DFT results

In$_2$Pt$_5$Sc (I4/mmm), ε$_{biax}$ = -0.75% in the (001) plane by PET-OMAD-S (machine-learned potential) -> volume per atom 16 Å^3/atom
AlCrPt (P6$_3$/mmc) by r²SCAN (remark: not the ground state) -> v$_t$ (polycrystal) 2.440 km s⁻¹, Debye temperature from elastic constants 331.4 K
V4Ga2GeC (P-3m1) by r²SCAN -> volume per atom 13 Å^3/atom
Nb$_4$Ta$_5$ (Fmmm), -2.25% axial strain in the [010] direction by optB88-vdW -> electronic density of states near the Fermi level (within about 0.2 eV) 1.426 states/eV per atom
Ag$_3$Cu$_3$In$_2$ (R$\bar{3}$m), ε$_{biax}$ = -1.5% in the (10$\bar{1}$0) plane by r²SCAN -> average in-plane stress (tensile positive) -1.877 GPa
Mg2Cd3Hg3Se2Te6 (P1) by r²SCAN -> E$_f$ -0.6 eV/atom
Cr$_2$FeNi$_2$Pt (P4mm) by PBEsol+SOC -> theoretical E$_g$ 0.0 eV
AlC$_3$Ti$_5$V (R3m), +0.5% axial strain in the [0001] direction by PET-OMat-S (machine-learned potential) -> volume per atom 13 Å^3/atom
Br$_2$Li$_4$O (I4/mmm), ε$_{biax}$ = -1% in the (110) plane by r²SCAN (remark: doubtful) -> harmonic mean of the directional hole effective masses 1.845 mₑ
AlB$_4$N$_5$ (I$\bar{4}$) by PBE0 -> theoretical E$_g$ 6.0 eV
Mn$_3$O$_6$W (R$\bar{3}$), -1.5% axial strain in the [11$\bar{2}$0] direction by TASK (remark: not the ground state) -> magnetic moment 1.5 μ_B/atom
SrO2 (C2/c), +0.75% shear strain between [010] and [001] by GGA-PBEsol (remark: doubtful: the differences between the cells may be largely numerical noise or rounding) -> effective mass of electrons 1.01 mₑ
tetragonal BW by HISS -> theoretical E$_g$ 0.0 eV [lab value: band gap 0 eV (a metal, no gap)]
C$_{20}$H$_{14}$N$_2$O$_8$ (P$\bar{1}$), under an applied pressure of 2 GPa by DD-RSH-CAM -> theoretical minimum direct band gap 4.029 eV
BeMn$_2$Se$_2$Te (P3m1) by r²SCAN (remark: not the ground state) -> volume per atom 25 Å^3/atom
ordered Hf$_{0.5}$Ti$_{0.5}$O$_2$ (Cmmm) by r²SCAN -> theoretical E$_g$ 2.5 eV [lab value: Hf0.5Ti0.5O2 (orthorhombic, Pbcn): optical gap 3.42 eV (film, as deposited, indirect allowed transition, XPS Hf:Ti 0.48:0.52, optical absorption)]
ordered AgInS$_{1.5}$Te$_{0.5}$ (C2) by SG4 (remark: doubtful: the gap is so narrow that the bands may be inverted) -> effective mass of electrons 0.06 mₑ
Mn₂Ti₂CSi₂ (#139), on the lattice of Mn2Zr2CSi2 by GGA-PBEsol -> average nearest-neighbor distance ⟨d$_{NN}$⟩ 2.173 Å, average distance from the Ti site to its first coordination shell 2.231 Å
Ag$_3$Nb$_5$ (Cmm2) by r2SCAN+SOC -> electronic density of states near the Fermi level (within about 0.2 eV) 0.785 states/eV per atom
Fe$_5$GePd$_6$ (Immm) by r²SCAN -> theoretical E$_g$ 0.0 eV
Pt2PbGa2 (P63/mmc) by PET-MAD-S 1.6 (machine-learned potential) -> modulus of rigidity (Hill average) 34.96 GPa, Hill-averaged Young's modulus 94.44 GPa, C$_{11}$ 136.0 GPa, C$_{12}$ 92.24 GPa, C$_{13}$ 81.79 GPa, C$_{33}$ 168.0 GPa
AlIn$_5$N$_3$P$_3$ (P3m1) by LDA -> electronic density of states near the Fermi level (within about 0.4 eV) 0.065 states/eV per atom
La2FeAlO6 (Fm-3m) by GGA-PBEsol -> volume per atom 11 Å^3/atom
Be$_3$HgS$_4$ (P$\bar{4}$3m) by LC-ωPBE -> theoretical minimum direct band gap 8.502 eV
ordered Hf$_{0.25}$Ti$_{0.75}$V$_2$N (I4mm) by BEEF-vdW -> electronic density of states near the Fermi level (within about 0.4 eV) 0.858 states/eV per atom
As$_4$Te$_3$ (R$\bar{3}$m), ε$_{biax}$ = -0.8% in the (0001) plane by r²SCAN -> volume per atom 27 Å^3/atom
C$_3$Ga$_3$Lu (Cc) by SevenNet-l3i5 (machine-learned potential) -> bulk modulus B 117 GPa
ordered PbZr$_{0.5}$Ti$_{0.5}$N$_2$ (P4mm), constrained to the Ba$_2$ZrTiN$_4$ lattice by GLLB-SC -> theoretical E$_g$ 1.3 eV
CoMn$_3$Ni$_4$ (P4/mmm), ε$_{biax}$ = -1.5% in the (001) plane by r²SCAN -> theoretical E$_g$ 0.0 eV
TiAg (Pm-3m), on the lattice of TiCo by EV93 -> electronic density of states near the Fermi level (within about 0.2 eV) 1.568 states/eV per atom, mean carrier speed at the Fermi energy 2.815 10⁵ m/s
Al$_3$LaMg$_4$ (P4/mmm), ε$_{biax}$ = -1% in the (100) plane by HSE -> electronic density of states near the Fermi level (within about 0.2 eV) 0.323 states/eV per atom, energy relative to the unstrained structure 1.125 meV atom⁻¹, average in-plane stress (tensile positive) -0.813 GPa
Co3CuAl4 (P3m1) by HISS -> magnetic moment 0.6 μ_B/atom